{"formula": "RuPtO4", "sg": "Cmmm, no. 65", "xc": "DFT (PBEsol)", "volume [Å³/atom]": 10.6}
{"formula": "hexagonal LaCl3", "sg": "P63/m", "case": "+2.4% biaxial strain in the (0001) plane", "xc": "DFT (PBE)", "volume [Å³/atom]": 28.0}
{"formula": "RhCo2", "sg": "P-6m2, no. 187", "case": "-1% uniaxial strain along [0001]", "xc": "MACE-MPA-0 (machine-learned potential)", "volume [Å³/atom]": 12.3}
{"formula": "NaHg2", "sg": "P6/mmm, no. 191", "xc": "CHGNet 0.3.0 (machine-learned potential)", "volume [Å³/atom]": 26.5, "lab value": "volume = 23.58 Å³/atom (diffraction)"}
{"formula": "Pd3Ni3GeSi2", "sg": "Pm, no. 6", "case": "-3% uniaxial strain along [100]", "xc": "DFT (PBEsol)", "volume [Å³/atom]": 12.7}
{"formula": "ordered GaTe0.5Se0.5", "sg": "P-3m1, no. 164", "case": "+1% biaxial strain in the (0001) plane", "xc": "MACE-MPA-0+D3(BJ) (machine-learned potential)", "volume [Å³/atom]": 27.4}
{"formula": "K2TaNbO6", "sg": "Pmm2, no. 25", "xc": "DFT (PBEsol)", "volume [Å³/atom]": 12.7}
{"formula": "VSnSe4", "sg": "P-3m1, no. 164", "case": "-1.2% biaxial strain in the (0001) plane", "xc": "PBE+D3(BJ)", "volume [Å³/atom]": 22.1}